r²SCAN gives Cd4O8SiSn (#82) a formation energy of -1.68 eV/atom.
HSE06 gives BeHg3S4 (P-43m) a mean electron effective mass of 0.14 m_e.
SevenNet-l3i5 (machine-learned potential) gives ErFe2Si2 (I4/mmm) (-2% biaxial strain in the (001) plane) an energy relative to the unstrained cell of 7.735 meV/atom and a mean in-plane stress, positive in tension of -3.967 GPa.
MS-PBEl predicts that Al3PtTi2 (#156) has a formation energy of -0.37 eV/atom.
PBEsol gives Ca2Se5W (#5) a hole mass (harmonic mean over directions) of 1.178 m_e, a shear modulus (Hill average) of 4.13 GPa, a Young's modulus (Hill average) of 11.75 GPa, a Poisson's ratio (Hill average) of 0.421 and a longitudinal speed of sound in a polycrystal of 2.516 km/s.
LDA gives Br6Cs2Hf (#164) (remark: doubtful: it includes the strain energy of another functional's geometry) an energy relative to the Fm-3m structure of 15.62 meV/atom.
r²SCAN predicts that GeSi6Sn (#6) (+0.75% [100]/[001] shear strain) (remark: without LO-TO splitting) has a highest zone-center phonon frequency of 499 cm-1.
PBEsol predicts that Al5As3Sb2 (#44) (biaxially strained by +1% in the (001) plane) has a lowest optical phonon at the zone centre (negative if imaginary) of 55.90 cm⁻¹, a mean lattice thermal conductivity at 300 K of 25.93 W/(m K) and a mean lattice thermal conductivity at 300 K with a single isotope of each element of 26.20 W/(m K).
PBEsol+D3(BJ) gives Cd2Na4S2SeTe (#8) (remark: doubtful: it includes the strain energy of another functional's geometry) an energy of mixing from Na2CdSTe and Na2CdSSe in the P3m1 structure of 3.336 meV/atom.
HSE06 gives Ir2VZn (#123) (biaxially strained by -2% in the (001) plane) a calculated band gap of 0.00 eV.
HSE06 gives BaSb2O6 (Pbam) a lowest optical phonon at the zone centre (negative if imaginary) of 67.46 cm⁻¹.
HSE06 predicts that Mg3HfTi2Ir3Ga3 (Imm2) has a calculated band gap of 1.58 eV.
PBEsol predicts that DyPtSi3 (#107) has a density of states within about 0.2 eV of the Fermi level of 1.571 states/eV per atom, a spin polarisation near the Fermi level of -81.06 % and a largest spin moment on one atom of 4.597 μB.
r²SCAN gives BaSrBi2O2Se3 (Cm) a calculated band gap of 1.64 eV.
r²SCAN predicts that BiIn6Pt3 (#8) has a volume of 24.1 Å³/atom.
GAM gives GeSiTa (#43) (remark: doubtful: it relaxed to a cell whose proportions differ from the given one's by over 8%) a formation energy of -0.64 eV/atom.
r²SCAN gives MoPd3Se8 (#148) a density of states within about 0.4 eV of the Fermi level of 0.583 states/eV per atom, a shear modulus (Hill average) of 35.69 GPa, a Young's modulus (Hill average) of 95.52 GPa, a highest zone-centre vibration of the computed cell of 229.1 cm⁻¹, an energy of mixing from PdSe2 and MoSe2 in the Pbca structure of -11.36 meV/atom and a Poisson's ratio (Hill average) of 0.338.
SevenNet-0 (machine-learned potential) gives Mg2PtSi (#194) a volume of 17.3 Å³/atom. Measurements on it find a volume of 16.73 Å³/atom (diffraction).
LDA predicts that Bi2BrIO2 (#99) has a mean electron effective mass of 0.35 m_e.
SCAN+rVV10 gives AuCdCuZn (#216) a density of states within about 0.2 eV of the Fermi level of 0.239 states/eV per atom and a mean Fermi velocity of 14.08 10⁵ m/s.
PBEsol gives CeCoGe3 (#107) (+1% uniaxial strain parallel to [100]) a lowest optical phonon at the zone centre (negative if imaginary) of 107.6 cm⁻¹.
PBEsol gives Mg3O4Zn (#65) (remark: without LO-TO splitting) a highest zone-center phonon frequency of 557 cm-1.
r2SCAN+rVV10 gives AlGeSbSe (#156) (remark: doubtful) a mean electron effective mass of 0.15 m_e.
r²SCAN gives Co2FeGa2In2 (#69) (remark: doubtful) a spin polarisation near the Fermi level of -45.92 % and a highest zone-centre vibration of the computed cell of 313.1 cm⁻¹.